Computed values

Compound, Space group, System, Functional, Remark, Result, lab value
TaSi3C4, P3m1, -, DFT (PBE), -, average volume per atom 11.4 Å3/atom, -
Hf3TiS8 (hafnium titanium sulfide), -, "two-dimensional structure, +1% biaxial strain in its plane", DFT (PBEsol), without LO-TO splitting, highest-frequency Γ mode without LO–TO splitting 341 cm⁻¹, -
Rb3NaNi2F8 (rubidium sodium nickel fluoride), P-3m1, -, PBE+U, -, lattice parameter along the a axis 6.083 Å; c lattice constant 7.979 Å, -
Pt2Ni2SiGe3, Pm, "+3% biaxial strain in the (001) plane, other dimensions held", PET-OMat-S (machine-learned potential), -, total energy per atom referenced to zero strain 24.85 meV atom⁻¹; ⟨σ∥⟩ (tension positive) 8.230 GPa, -
Co2AgAl, Fm-3m, -, LAK, doubtful: it includes the strain energy of another functional's geometry, E_form 0.34 eV per atom, -
TiCu, P-6m2, -, DFT (PBEsol), without LO-TO splitting, highest-frequency Γ mode without LO–TO splitting 251 cm⁻¹, -
La2NiSiO6, P4/mmm, at 3 GPa, MACE-MPA-0 (machine-learned potential), not the ground state, average volume per atom 11.2 Å3/atom, -
Fe2AlB2, Cmmm, +0.5% biaxial strain in the (100) plane, DFT (PBE), -, lattice parameter along the a axis 2.906 Å; cell length b 11.08 Å; c lattice constant 2.867 Å; calculated density 5.769 g/cm^3; mean distance to the closest neighbouring atom 2.013 Å; shortest Al nearest-neighbour distance 2.285 Å, "Fe2AlB2 (Cmmm): a = 2.923, b = 11.027, c = 2.865 Å (powder XRD, on the paper's own axes)"